Computed values

1. MgZr2N [R3m], (11-20) surface, 8.2 Å film: r²SCAN+rVV10 work function 3.2 eV
2. Sr₂InSn [P2₁/m, No. 11], (100) surface, 18.7 Å slab: sX-LDA work function 3.2 eV
3. Y₂RuIn₃ [P6₃/mmc, No. 194], (101̄0) surface, 5.0 Å slab: PBEsol work function 3.4 eV
4. IrCu₃ [P6₃/mmc, No. 194], (101̄0) surface, 4.5 Å slab: r2SCAN work function 5.0 eV
5. PtAg [P3̄m1, No. 164], (0001) surface, 9.5 Å slab: r²SCAN+SOC work function 4.7 eV
6. LaRhNiAl₂ [P4/nmm, No. 129], (100) surface, 4.3 Å slab: r2SCAN work function 2.6 eV
7. TiTa₂NbC₄ [P4mm, No. 99], (110) surface, 11.0 Å slab: r2SCAN work function 3.6 eV
8. RhIn₂ [Fm3̄m, No. 225], (111) surface, 10.9 Å slab: optB88-vdW work function 4.3 eV
9. IrSi [P2₁/c, No. 14], (100) surface, 16.8 Å slab: HISS work function 5.2 eV; vs experiment: IrSi (Pnma): work function = 5.08 eV (photoemission in UHV)
10. InGa4AsSb4 [Cm], (010) surface, 6.5 Å film: PBEsol work function 4.7 eV
11. Zr₂TiRuN₄ [P2₁/m, No. 11], (100) surface, 10.2 Å slab: HSEsol work function 4.4 eV
12. Ir₂Ni [Immm, No. 71], (110) surface, 13.0 Å slab: rev-vdW-DF2 work function 5.7 eV